Simulation summary

Calculations on Al2Ga2P3As (Fmm2, #42) with HSE06 hybrid DFT yield a mean atomic volume of 21.1 Å3/atom.
Calculations on RuNi8 (I4/mmm, #139) with HLE17 yield a net spin moment of 0.77 μB per atom.
Calculations on InAlO3 (R3m, #160) (at 6 GPa) with DFT (PBEsol) (remark: without LO-TO splitting) yield a highest optical phonon frequency at Γ of 676 cm-1.
Calculations on Zn2STe (P3m1, #156) (+1% uniaxial strain along [11-20]) with r2SCAN meta-GGA yield a mean atomic volume of 24.1 Å3/atom.
Calculations on ZrAu5Sb (P4/mmm) with r2SCAN meta-GGA yield a phonon resistivity ρph perpendicular to c at room temperature of 29.95 uOhm cm, a 300 K lattice-scattering resistivity along c of 49.35 uOhm cm, an EPC constant λ of 0.764 and an electron mean free path at room temperature of 3.875 nm.
With PET-OMat-S+D3(BJ) (machine-learned potential), we obtain for Cd3Mn2SeTe4 (I-4m2, #119) (on the lattice of Cd3Zn2SeTe4) a frequency of the lowest Γ-point optical mode (negative values denote imaginary frequencies) of 22.39 cm-1.
Calculations on Sn3As2SeS5 (P1, #1) (+1% biaxial strain in the (010) plane) with DFT (PBEsol) yield a length of lattice vector a of 6.607 angstrom, a cell length b of 6.736 angstrom, a lattice parameter c of 7.102 angstrom, a mass density of 4.483 g/cc, a mean nearest-neighbour distance of 2.457 angstrom and a shortest As–neighbor distance in the first coordination shell of 2.274 angstrom.
With optB88-vdW, we obtain for Sc2PtPd (P4/mmm) a density of states within about 0.2 eV of the Fermi energy of 0.631 states/eV per atom and a mean Fermi speed of 6.050 10⁵ m/s.
With DFT (PBEsol), we obtain for TaCo3 (Pmmn, #59) (remark: without LO-TO splitting) a highest optical phonon frequency at Γ of 279 cm-1.
Calculations on Zn3Sn2SiP6 (C2, #5) with DFT (PBEsol) yield a frequency of the lowest Γ-point optical mode (negative values denote imaginary frequencies) of 78.08 cm-1.
With BEEF-vdW, we obtain for Li4CuNCl2 (Immm) a me* of 0.44 m_0.
With r2SCAN meta-GGA, we obtain for IrPtSi (F-43m, #216) a mean atomic volume of 15.0 Å3/atom.
Calculations on RuAsSe (P21/c) with HSE06 hybrid DFT yield an average of the 6 shortest interatomic distances from the Ru site of 2.453 angstrom.
Calculations on CaGa2Si2 (P-3m1, #164) with MS-B86bl yield a mean atomic volume of 21.4 Å3/atom.
Calculations on HfTiVSi6 (Cm) with PET-OMAD-S (machine-learned potential) (remark: doubtful: it relaxed to a cell whose proportions differ from the given one's by over 8%) yield a frequency of the lowest Γ-point optical mode (negative values denote imaginary frequencies) of 82.38 cm-1.
Calculations on hexagonal Li3P (at 12 GPa) with DFT (PBEsol) yield a theoretical lowest direct bandgap of 1.844 eV.
Calculations on La2Al2Se (R-3m, #166) with DFT (PBEsol) yield a bulk resistivity × MFP, basal plane of 33.92 10⁻¹⁶ Ω m², a c-axis resistivity–mean free path product of 32.87 10⁻¹⁶ Ω m², a Poisson's ratio (Hill) of 0.230, a longitudinal wave velocity of the polycrystalline aggregate of 4.949 km/s, a polycrystalline transverse sound velocity of 2.932 km/s and a θD^el of 327.2 K.
When Sc2O3 (Ia-3) is measured, the band gap is 5.9 eV (single crystal). Calculations on Sc2O3 (R-3, #148) with GW (G₀W₀@HSE06) yield a theoretical Eg of 6.98 eV.
Calculations on In4GaP5 (R3m) with r2SCAN meta-GGA (remark: without LO-TO splitting) yield a highest optical phonon frequency at Γ of 364 cm-1.
With HISS, we obtain for Sn3Si2 (I41/amd, #141) (remark: without LO-TO splitting) a highest optical phonon frequency at Γ of 415 cm-1.
In experiments on CrSi2 (P6422), the highest zone-centre phonon is 456 cm⁻¹ (single crystal, 295 K, circularly polarised Raman). Calculations on CrSi2 (I4/mmm, #139) with r2SCAN meta-GGA (remark: without LO-TO splitting) yield a highest optical phonon frequency at Γ of 505 cm-1.
Calculations on AlInPSb (Cm) with DFT (PBEsol) yield a ΔEf of -0.21 eV per atom.
With HSE06 hybrid DFT, we obtain for In2GaAlP3Sb (Cm, #8) a mean atomic volume of 25.0 Å3/atom.
Calculations on SiSn (I212121, #24) with PET-OMAD-S (machine-learned potential) yield a bulk elastic modulus of 58 GPa.